C10H8N4O2 (P21/c): calculated and measured properties

Volume: lab: 10.57 Å³/atom (224 K, diffraction) | calculated: r2SCAN+rVV10 9.89 Å³/atom